First-principles data

compound	symmetry	case	measured	theory	remark	average volume per atom [Å³/atom]
Co4 Ni1 Si10	No. 71	-	-	PET-OMat-S (machine-learned potential)	-	12.8
Cu3 In1 O2	No. 51	under 8 GPa	-	r2SCAN	-	13.0
CdZn5O6	P3m1	at 12 GPa	-	PBE	-	12.1
Ge1 Hf3 O8	No. 10	-	-	PBEsol	-	11.8
ordered Sn₀.₅Ge₀.₅	No. 194	-	-	TPSS	doubtful: it relaxed to a cell whose proportions differ from the given one's by over 8%	24.1
zincblende CuCl	-	-	volume = 19.90 Å³/atom (diffraction)	PW91	-	19.9
high quartz (SiO₂)	-	ε_biax = -2.4% in the (0001) plane	unstrained SiO2 (P6222): volume = 13.23 Å³/atom (diffraction)	BKS (force field)	-	13.6
AuGaAl	F-43m	+3% biaxial strain in the (001) plane	-	WC	-	19.0
Cu2 S3 Sn1	No. 8	ordered variant in Imm2	Cu2 S3 Sn1 (Cc): volume = 20.06 Å³/atom (293 K, diffraction)	PET-OMAD-S (machine-learned potential)	-	19.5
C3 Ge5	No. 156	-	-	PBE	-	15.8
B1 F4 In1 Te1	No. 216	-	-	r2SCAN	-	15.4
Co1 Ge1 Mg1 O4	No. 74	ε_biax = +1% in the (010) plane	-	PBEsol	-	10.4